{"formula": "Cu3Au-type HfRh3", "xc": "r²SCAN", "a-axis lattice constant [Å]": 3.916, "expt.": "a = 3.911 Å (diffraction)"}
{"formula": "PbAlO(BO3)", "sg": "No. 62", "xc": "GGA-PBEsol", "a-axis lattice constant [Å]": 6.960, "unit-cell parameter b [Å]": 5.757, "cell parameter along the c axis [Å]": 8.069, "expt.": "a = 6.921, b = 5.713, c = 8.021 Å (diffraction, on the paper's own axes)"}
{"formula": "NdPt2", "sg": "Fd-3m", "xc": "LAK", "a-axis lattice constant [Å]": 7.865, "expt.": "a = 7.694 Å (C15 Cu2Mg type)"}
{"formula": "CuNb3O8", "sg": "No. 14", "xc": "r2SCAN+D4", "a-axis lattice constant [Å]": 7.500, "unit-cell parameter b [Å]": 5.038, "cell parameter along the c axis [Å]": 15.274, "angle between the a and c axes [degrees]": 107.41, "expt.": "a = 7.536 Å (powder X-ray diffraction, on the paper's own axes)"}
{"formula": "RuO2", "sg": "P42/mnm", "xc": "rVV10", "a-axis lattice constant [Å]": 4.544, "cell parameter along the c axis [Å]": 3.157, "expt.": "a = 4.51, c = 3.11 Å (tetragonal)"}
{"formula": "Na2MnGe2Se6", "sg": "No. 140", "xc": "vdW-DF3-opt2", "a-axis lattice constant [Å]": 7.725, "cell parameter along the c axis [Å]": 18.891, "expt.": "a = 7.772, c = 19.077 Å (153 K, diffraction)"}
{"formula": "scheelite-type CaMoO4", "sg": "I41/a", "xc": "vdW-DF-cx", "a-axis lattice constant [Å]": 5.213, "cell parameter along the c axis [Å]": 11.335, "expt.": "a = 5.222, c = 11.425 Å (diffraction)"}
{"formula": "SrSn2Se4", "sg": "No. 43", "xc": "optB88-vdW", "a-axis lattice constant [Å]": 21.338, "unit-cell parameter b [Å]": 21.528, "cell parameter along the c axis [Å]": 14.758, "expt.": "a = 21.892, b = 21.893, c = 13.547 Å (293 K, diffraction, on the paper's own axes)"}
{"formula": "L12 LuPd3", "xc": "rVV10", "a-axis lattice constant [Å]": 4.117, "expt.": "a = 4.029 Å (diffraction)"}
{"formula": "AgAuTe4", "sg": "No. 13", "xc": "r2SCAN-L", "a-axis lattice constant [Å]": 9.032, "unit-cell parameter b [Å]": 4.647, "cell parameter along the c axis [Å]": 10.271, "angle between the a and c axes [degrees]": 123.70, "expt.": "b = 4.478 Å (X-ray structure refinement, on the paper's own axes)"}
{"formula": "calcite-type iron borate", "xc": "BLYP", "a-axis lattice constant [Å]": 4.695, "cell parameter along the c axis [Å]": 14.853, "expt.": "a = 4.628, c = 14.488 Å (calcite type, 298 K, X-ray powder diffraction)"}
{"formula": "α-beryllium sulfate", "xc": "LAK", "a-axis lattice constant [Å]": 4.465, "cell parameter along the c axis [Å]": 6.914, "expt.": "a = 4.49, c = 6.9 Å (diffraction)"}
{"formula": "LuCd4O(BO3)3", "sg": "No. 8", "xc": "RPBE", "a-axis lattice constant [Å]": 8.110, "unit-cell parameter b [Å]": 16.128, "cell parameter along the c axis [Å]": 3.536, "angle between the a and c axes [degrees]": 100.47}
{"formula": "AgGaTe2", "sg": "I-42d", "xc": "vdW-DF-cx", "a-axis lattice constant [Å]": 6.320, "cell parameter along the c axis [Å]": 12.101, "expt.": "a = 6.301, c = 11.96 Å (chalcopyrite, 298 K)"}
{"formula": "α-diplatinum silicide", "xc": "r2SCAN0", "a-axis lattice constant [Å]": 3.932, "cell parameter along the c axis [Å]": 5.858, "expt.": "a = 3.948, c = 5.963 Å (diffraction)"}
{"formula": "IrGe", "sg": "No. 62", "xc": "vdW-DF-cx", "a-axis lattice constant [Å]": 5.562, "unit-cell parameter b [Å]": 3.571, "cell parameter along the c axis [Å]": 6.248, "expt.": "a = 5.611, b = 3.49, c = 6.281 Å (diffraction, on the paper's own axes)"}